Computed values

HfSe [P-6m2]; DFT (r2SCAN); density of states within about 0.2 eV of the Fermi level: 0.069 states/eV per atom; shear modulus (Hill average): 84.26 GPa; Young's modulus (Hill average): 210.3 GPa; elastic constant C11: 208.5 GPa; elastic constant C12: 87.80 GPa; elastic constant C13: 102.9 GPa
TaAl [P-6m2]; LAK; density of states within about 0.2 eV of the Fermi level: 0.383 states/eV per atom; mean Fermi velocity: 6.650 10⁵ m/s
Pd4AuCu [P4/mmm]; HSE12s; density of states within about 0.2 eV of the Fermi level: 0.514 states/eV per atom
BiIrTi6 [#200], +1.5% biaxial strain in the (001) plane, other dimensions held; r2SCAN-L; density of states within about 0.2 eV of the Fermi level: 1.104 states/eV per atom
Si4GeC3 [P-43m], -0.8% biaxial strain in the (001) plane; PBEsol+D3(BJ)+SOC; density of states within about 0.2 eV of the Fermi level: 0.132 states/eV per atom
MgYFe4 [F-43m]; PBEsol+SOC; density of states within about 0.2 eV of the Fermi level: 1.109 states/eV per atom; largest spin moment on one atom: 2.216 μB; largest orbital moment on one atom, in size: 0.058 μB
AlFeCo2 [#123]; DFT (r2SCAN); density of states within about 0.2 eV of the Fermi level: 0.237 states/eV per atom; mean Fermi velocity: 5.620 10⁵ m/s; spin polarisation near the Fermi level: 56.80 %; largest spin moment on one atom: 2.982 μB; vs experiment: CoFe0.5Al0.5 (Pm-3m): ordered moment = 2.68 μB (film, 10 nm, for Fe, 300 K, XMCD sum rules)
VSn [P213]; LAK; density of states within about 0.2 eV of the Fermi level: 0.657 states/eV per atom; energy relative to the P6/mmm structure: 221.0 meV/atom